Simulation summary

PtS (P42/mmc) (+1.5% uniaxial strain along [001]) was studied in PET-OMAD-S (machine-learned potential), where its V/N equals 18.3 Å³ per atom. As measured, unstrained PtS (P42/mmc) has a volume of 18.36 Å³/atom (diffraction).
Ti3CdC (Pm-3m) was studied in GGA-PBEsol, where its V/N equals 14.7 Å³ per atom.
Within MACE-MPA-0 (machine-learned potential), L12 Ni3Ge (Pm-3m) (uniaxially strained by +1.6% along [111]) is found to have a V/N of 11.5 Å³ per atom.
ZnBeS2 (P-4m2) (uniaxially strained by -2.4% along [001]) was studied in SCAN, where its V/N equals 16.7 Å³ per atom.
metallic lead (Fm-3m) (1 GPa) was studied in AM05, where its V/N equals 30.4 Å³ per atom. Experiment gives Pb (Fm-3m) at ambient pressure a volume of 30.33 Å³/atom (diffraction).
Within GGA-PBEsol, ZrHfCAs (P3m1) is found to have a V/N of 15.8 Å³ per atom.
ferroelectric LN (16 GPa) was studied in LAK, where its V/N equals 9.9 Å³ per atom. In the lab, LiNbO3 (R3c) at ambient pressure shows a volume of 10.61 Å³/atom (293 K, diffraction).
Within GGA-PBEsol, B2 ZrRu (Pm-3m) is found to have a V/N of 16.9 Å³ per atom. In the lab, it shows a volume of 17.21 Å³/atom (diffraction).
Within GFN1-xTB (tight binding), B2NP (P-4m2) is found to have a V/N of 8.8 Å³ per atom.
Within DFT-LDA, Al2CGe (P63/mmc) is found to have a V/N of 12.7 Å³ per atom.
Within GGA-PBEsol, Ti3Pt (Pm-3n) is found to have a V/N of 15.4 Å³ per atom. Experiment gives it a volume of 15.91 Å³/atom (diffraction).
fcc gold was studied in r2SCAN meta-GGA, where its V/N equals 17.6 Å³ per atom. Measurements on Au (Fm-3m) find a volume of 16.96 Å³/atom (diffraction).
Within GGA-PBEsol, Al2GaSb2As (I-4m2) is found to have a V/N of 26.8 Å³ per atom.
Within GGA-PBEsol, rock-salt scandium monosulfide (Fm-3m) ((111)-plane biaxial strain: +3%) is found to have a V/N of 17.5 Å³ per atom. In experiments on unstrained ScS (Fm-3m), the volume is 17.23 Å³/atom (diffraction).
In3P2Sb (I-4m2) was studied in GGA-PBEsol, where its V/N equals 28.2 Å³ per atom.
Within PET-OMat-S (machine-learned potential), Al2InN3 (I-4m2) ((001)-plane biaxial strain: -3%) is found to have a V/N of 11.9 Å³ per atom.
Within r2SCAN meta-GGA, Ti2CuAl (P4/mmm) is found to have a V/N of 15.0 Å³ per atom.
HfWNb2N4 (P-6m2) was studied in GGA-PBE, where its V/N equals 10.9 Å³ per atom.
Zn2STe (P-4m2) ((001)-plane biaxial strain: +1.5%) was studied in MACE-MPA-0 (machine-learned potential), where its V/N equals 25.2 Å³ per atom.
Within bond-order (force field), zinc-blende gallium(III) arsenide (F-43m) (uniaxially strained by -1.2% along [110]) is found to have a V/N of 22.6 Å³ per atom. As measured, unstrained GaAs (F-43m) has a volume of 22.59 Å³/atom (diffraction).
Within GFN1-xTB (tight binding), Cu2BrCl (P-4m2) is found to have a V/N of 22.6 Å³ per atom.
Within PW91, TiWAl6 (Cmmm) is found to have a V/N of 15.4 Å³ per atom.
face-centered cubic platinum (1.5 GPa) was studied in PET-OMat-S (machine-learned potential), where its V/N equals 15.5 Å³ per atom. Experiment gives Pt (Fm-3m) at ambient pressure a volume of 15.09 Å³/atom (diffraction).
MgCNi3 (Pm-3m) (-3.6% biaxial strain in the (001) plane) was studied in PW91, where its V/N equals 10.6 Å³ per atom.